Computed values

## CrPb (P213)
DFT-PBEsol results
remark: not the ground state
computed bandgap energy: 0.00 eV

## hexagonal Bi$_2$AuZr$_6$ (P-62m)
rev-vdW-DF2 results
DOS near E$_F$ (about ±0.2 eV): 0.702 states/eV per atom

## tetragonal TiSrO$_3$, -3% (001) biaxial strain
DFT-PBEsol results
lattice parameter a: 5.331 Å
lattice parameter c: 8.000 Å
mass density: 5.360 g/cc
mean nearest-neighbour distance: 2.055 Å
shortest Sr–neighbor distance in the first coordination shell: 2.548 Å
longest Sr bond length in the first coordination shell: 2.966 Å
lab value: unstrained TiSrO3 (Pm-3m): density 5.13 g/cm³ (specific gravity); unstrained TiSrO3 (tetragonal, I4/mcm): a = 5.51, c = 7.798 Å (below 105 K)

## Au8InSn2 (C2/m)
rev-vdW-DF2 results
remark: doubtful: it includes the strain energy of another functional's geometry
ΔE$_f$: -0.06 eV atom⁻¹

## Cr4Zn2CN (P-3m1)
MVS results
computed bandgap energy: 0.00 eV

## perovskite KNiF3 (Pm-3m)
AM05+U results
max. atomic spin moment m$_s$: 1.827 μ_B
lab value: ordered moment 2.2 μB (perovskite, for Ni)

## monoclinic Au$_2$PdF$_5$ (C2/m), uniaxially strained by -1% along [100]
r²SCAN+D3(BJ) results
atomic volume: 15.2 Å3/atom

## kesterite Cu2ZnSnSe4 (I-4)
optB86b-vdW results
remark: doubtful: it includes the strain energy of another functional's geometry
ΔE$_f$: -0.37 eV atom⁻¹
lab value: formation enthalpy -392 kJ/mol (calorimetry of direct synthesis from the elements)

## InAlTe2 (I-42d)
DFT-HSE06 results
computed bandgap energy: 1.80 eV

## orthorhombic CuAgNiCo (Pmm2)
DFT-r2SCAN results
DOS near E$_F$ (about ±0.2 eV): 0.672 states/eV per atom
mean magnitude of the group velocity on the Fermi surface: 4.032 10⁵ m/s
spin polarization near the Fermi level: -57.71 %
G$_H$: 50.62 GPa
modulus of elasticity (Hill average): 136.9 GPa
max. atomic spin moment m$_s$: 2.060 μ_B

## tetragonal AgNiTi$_4$ (P4/mmm)
DFT-r2SCAN results
lattice parameter a: 2.970 Å
lattice parameter c: 10.74 Å
mass density: 6.277 g/cc
mean nearest-neighbour distance: 2.713 Å
shortest Ti–neighbor distance in the first coordination shell: 2.600 Å
longest Ti bond length in the first coordination shell: 3.066 Å

## triclinic C$_{26}$H$_{26}$Br$_2$N$_2$Te$_3$ (P-1)
HSE06+D3(BJ) results
remark: doubtful
hole conductivity effective mass (directional harmonic mean): 3.666 m₀